- ScO2 (C2/m), -1.5% uniaxial strain along [100]: HSE06 hybrid DFT theoretical smallest direct gap 5.410 eV, E$_{strained}$ − E$_{unstrained}$ 1.840 meV per atom, uniaxial stress (+ tensile, − compressive) -3.677 GPa
- Cd$_{4}$Hg$_{2}$SeTe$_{5}$ (P3m1): HSE06 hybrid DFT theoretical smallest direct gap 0.408 eV
- CaCl$_{3}$In (Cmcm), in the unit cell of CaInBr$_{3}$: HSE06 hybrid DFT theoretical smallest direct gap 4.244 eV
- Mg3Hg2Se5 (I-4m2): HSE06 hybrid DFT theoretical smallest direct gap 1.421 eV
- Al$_{5}$AsP$_{2}$Sb$_{2}$ (R3m): optB86b-vdW theoretical smallest direct gap 0.572 eV
- Ca$_{2}$MgN$_{2}$ (C2/m), biaxial ε$_{∥}$ = +0.5%, (001) plane: r2SCAN+D3(BJ)-ATM theoretical smallest direct gap 0.593 eV
- CdMg$_{2}$Se$_{5}$Zn$_{2}$ (R3m), (0001) biaxial strain, ε$_{∥}$ = +1.5%, ε$_{⊥}$ = 0: HSE06 hybrid DFT theoretical smallest direct gap 2.139 eV
- GaIn$_{2}$N$_{6}$Sc$_{3}$ (P3m1): rev-vdW-DF2 theoretical smallest direct gap 1.218 eV
- aluminum nitride (R3m): DSH theoretical smallest direct gap 6.474 eV; vs measured: AlN (F-43m): smallest direct gap = 5.93 eV (film, spectroscopic ellipsometry)
- Ba$_{2}$Br$_{2}$CN$_{2}$ (C2/m): DD-RSH-CAM+SOC theoretical smallest direct gap 6.596 eV
- Al4BP5 (R3m), on the lattice of Al4BAs5: HSE06 hybrid DFT theoretical smallest direct gap 1.513 eV
- AsBaISr (R3m), in the unit cell of BaSrSbI: r2SCAN+SOC theoretical smallest direct gap 1.858 eV
- Al7P2As3Sb2 (R3m): SCAN theoretical smallest direct gap 0.998 eV
- C$_{3}$HfSi$_{2}$ (Pmm2): HSE06 hybrid DFT theoretical smallest direct gap 1.952 eV
- GeLi$_{2}$Se$_{2}$Te$_{2}$Zn (P1): HSE06 hybrid DFT theoretical smallest direct gap 2.370 eV
- SiGeN2O (P1), +1.5% biaxial strain in the (001) plane: HSE06 hybrid DFT theoretical smallest direct gap 5.181 eV, E$_{strained}$ − E$_{unstrained}$ 4.496 meV per atom, average of the two in-plane principal stresses (tension taken as positive) 3.965 GPa